First-principles data

HSE06 gives Ni₃Sr (space group R-3m) (remark: doubtful: the cells may be in different spin or electronic states, so their differences needn't come from the stated change) a mean density of states in a window of roughly ±0.2 eV centred on E_F of 0.592 states/eV per atom.
LC-ωPBE+SOC predicts that bixbyite Al₂O₃ has a cell volume per atom of 8.7 Å³/atom. Experimentally, Al2O3 (R-3c) has a volume of 8.50 Å³/atom (diffraction).
MACE-MPA-0 (machine-learned potential) gives InAl3N3As (space group R3m) (+0.75% biaxial strain in the (0001) plane) a frequency of the lowest Γ-point optical mode (negative values denote imaginary frequencies) of 70.34 cm-1.
HSE06 predicts that In5PAs2Sb2 (space group C2/m) (+4.5% shear strain between [001] and [010]) has a calculated E_g of 0.00 eV.
PBEsol+DMFT gives TiWO₄ (space group Imm2) a calculated E_g of 0.00 eV.
PBEsol gives MgPbTi2O6 (space group Pmm2) a B_0 of 65 GPa.
rVV10 gives Mo₂S₂SeTe (space group Cm) (+2% equibiaxial strain in (100)) a frequency of the lowest Γ-point optical mode (negative values denote imaginary frequencies) of 98.51 cm-1.
r2SCAN gives AuBSe₂ (space group I-42d) (remark: doubtful) a relative permittivity ε_r (electronic contribution, averaged over directions) of 11.20 and a polarization-averaged long-wavelength refractive index of 3.346.
EAM (force field) predicts that Au₂Pt₂Mo (space group P-3m1) has an elastic stiffness c44 of 25.36 GPa, a Poisson's ratio (Hill) of 0.418, a polycrystalline longitudinal sound velocity of 3.528 km s⁻¹, a transverse wave speed c_T in a polycrystalline solid of 1.327 km s⁻¹ and a θ_D from elastic constants of 177.9 K.
PET-OMAD-S (machine-learned potential) predicts that Mg₄SSe₃ (space group Pm-3m) (uniaxial [110] strain of -1.6%) has a cell volume per atom of 19.4 Å³/atom.
PBEsol gives BeCdZnTe2Se (space group C2) (remark: without LO-TO splitting) a top zone-centre optical mode of 465 cm-1.
AM05 gives Ga₄N₃As (space group P3m1) (+1.5% equibiaxial strain in (10-10)) a calculated E_g of 0.00 eV.
MVS gives ScCuTe₂ (space group R3m) a calculated E_g of 0.46 eV.
SevenNet-0 (machine-learned potential) gives Bi₆O₈S (space group R-3) a B_0 of 19 GPa.
HSEsol predicts that GaAu₂Mn (space group Fm-3m) (remark: without LO-TO splitting) has a top zone-centre optical mode of 179 cm-1.
r2SCAN predicts that La4N2S3 (space group C2/c) has a formation energy of -2.23 eV atom⁻¹.
r2SCAN gives InScAg₂S₄ (space group I-4) (remark: without LO-TO splitting) a top zone-centre optical mode of 349 cm-1.
r2SCAN+D3(BJ) gives CdI2-type TiTe₂ (uniaxial [1-100] strain of +1.5%) a cell volume per atom of 27.2 Å³/atom. In experiments on unstrained TiTe2 (P-3m1), the volume is 26.76 Å³/atom (diffraction).
r2SCAN+D3(BJ)-ATM gives Sn₆SiO₈ (space group F-43m) ([110], [001] shear strain component = +3.38%) (remark: doubtful: the cells may differ in a second way, such as a distortion that only some of them made, so their differences needn't come from the stated change) a polarization-averaged long-wavelength refractive index of 2.222.
MACE-MPA-0 (machine-learned potential) predicts that B20 AlPt (space group P2₁3) (uniaxial [111] strain of +1.2%) (remark: without LO-TO splitting) has a top zone-centre optical mode of 302 cm-1.
r2SCAN predicts that WIn₆O₁₂ (space group R-3) (uniaxial [0001] strain of -1.2%) has a cell volume per atom of 12.3 Å³/atom. In experiments on unstrained WIn6O12 (R-3), the volume is 12.19 Å³/atom (diffraction).
PET-OMAD-S (machine-learned potential) gives Hf2ZrAlC4 (space group Pmmm) a formation energy of -0.53 eV atom⁻¹.
r2SCAN gives GaInLa₂ (space group P4/mmm) a mean density of states in a window of roughly ±0.2 eV centred on E_F of 0.520 states/eV per atom and an average Fermi velocity of 3.826 10⁵ m/s.
LDA (VWN) gives Al₅Mo (space group P-62m) a mean density of states in a window of roughly ±0.2 eV centred on E_F of 0.583 states/eV per atom.